Simulation summary

| formula | space group | system | functional | remark | result | measured |
|---|---|---|---|---|---|---|
| ordered AlP0.8As0.2 | R3m | substitutional S on the P site (S(P)) (site 1 of 4), sublattice concentration 1/12 | DFT-LDA | doubtful | net spin magnetic moment per cell 0.000 Bohr magnetons; max. atomic spin moment ms 0.000 Bohr magnetons | - |
| ordered NbAs0.5P0.5 | Cc | neutral native P interstitial (P(i)), pure-element reservoirs, 32-atom supercell | r2SCAN meta-GGA | - | formation enthalpy 3.02 eV | - |
| WMoC | I-4m2 | (100) surface, 4.3 Å film | GGA-PBE | - | average nearest-neighbor distance 2.115 angstrom; slab thickness between the outermost nuclei 2.633 angstrom; shortest interatomic distance 2.081 angstrom | - |
| O4SiTi | P2/c | - | SevenNet-0+D3(BJ) (machine-learned potential) | - | formation energy from the elements -2.86 eV/atom | - |
| B2NP | Cm | - | DFT-LDA | doubtful | electron band mass 0.43 m_0 | - |
| CaCrO4(110) surface | I41/amd | 7.8 Å thick | B3LYP | doubtful | calculated Eg 3.87 eV | - |
| ordered Zr0.5Ti0.5Si2(010) surface | Pmmn | 7.2 Å thick | r2SCAN meta-GGA | doubtful: it includes the strain energy of another functional's geometry | E_surf 1.58 J/m^2 | - |
| ordered Hg0.25Zn0.75S(010) surface | Cm | 3.9 Å thick | GGA-PBE | - | average nearest-neighbor distance 2.297 angstrom; slab thickness between the outermost nuclei 2.708 angstrom; shortest interatomic distance 2.266 angstrom | - |
| BiLi2NbO6 | R-3 | neutral vacancy on the Nb sublattice (V(Nb)), periodic cell with 40 atoms | GGA-PBEsol | - | net spin magnetic moment per cell 5.001 Bohr magnetons; max. atomic spin moment ms 0.596 Bohr magnetons | - |
| HfTe2 | P-3m1 | substitutional Bi on the Te site (Bi(Te)), sublattice concentration 1/18 | PBE+D3(BJ) | - | unit cell dimension a 3.872 angstrom; cell length c 6.574 angstrom; avg. dopant–NN distance (3 neighbors) 2.982 angstrom; relative change in mean atomic volume -0.495 % | - |
| CuO2Rb3 | P21/c | substitutional Cs on the Rb site (Cs(Rb)) (site 2 of 3), sublattice concentration 1/12 | GGA-PBEsol | - | calculated maximum bandgap in the neighbourhood of the Fermi energy 1.516 eV; calculated E_gap (HOMO-LUMO) 1.516 eV | - |
| Ga2In2Sr | Imm2 | - | GGA-PBE | - | average volume per atom 26.0 Å³ per atom | - |
| LiNbO3-type ZnSnO3 | R3c | - | GGA-PBEsol | - | unit cell dimension a 5.287 angstrom; cell length c 14.03 angstrom; mass density 6.811 g/cc; average nearest-neighbor distance 2.010 angstrom; mean interatomic distance between tin and its 6 nearest neighbouring atoms 2.082 angstrom | a = 5.262, c = 14.003 Å (powder) |
| GeN4Si2 | Pm | neutral vacancy on the Ge sublattice (V(Ge)) (site 2 of 2), periodic cell with 28 atoms | RPBE | - | calculated maximum bandgap in the neighbourhood of the Fermi energy 3.027 eV; calculated E_gap (HOMO-LUMO) 0.000 eV | - |
| AsInLaZn2 | P4/nmm | - | GGA-PBE | - | formation energy from the elements -0.45 eV/atom | - |
| Pd | Fm-3m | - | r2SCAN meta-GGA | doubtful | mean density of states in a window of roughly ±0.4 eV centred on EF 1.515 states/eV per atom | - |
| AlGaSe4Zn | I-4 | - | r2SCAN meta-GGA | - | formation energy from the elements -0.88 eV/atom | - |
| O5Ta2(010) surface | Cmmm | 19.5 Å thick | PBE0@PBE | - | electron affinity (EA) 3.75 eV | O5Ta2 (phase not stated): electron affinity = 3.3 eV |
| rock-salt InP | Fm-3m | (001) surface, 8.2 Å film | GGA-PBEsol | - | E_vac − EF 4.85 eV | InP (zincblende, F-43m): work function = 4.65 eV |
| CoPd(10-10) surface | R-3m | 6.2 Å thick | r²SCAN+rVV10 | - | net magnetization 1.17 μB/atom | - |
| Sn3SiS8 | C2/m | sheet, 2 layers | PBE+D3(BJ) | - | cleavage energy Ecl 0.34 J/m^2 | - |
| ordered GaAs0.8Sb0.2 | Cm | neutral vacancy on the As sublattice (V(As)) (site 4 of 4), pure-element reservoirs, 30-atom supercell | DFT-LDA | doubtful: it includes the strain energy of another functional's geometry | formation enthalpy 3.07 eV | - |
| Ti4NbN5 | C2/m | neutral N vacancy (next to 2 Nb and 4 Ti), 30-atom cell | GGA-PBE | - | mean radial displacement of the defect's first coordination shell (positive outward) 0.056 angstrom; largest host-atom relaxation distance 0.078 angstrom | - |
| ordered Hg0.5Zn0.5Se0.5Te0.25S0.25 | R3m | - | PBEsol+D3(BJ) | - | average volume per atom 25.3 Å³ per atom | - |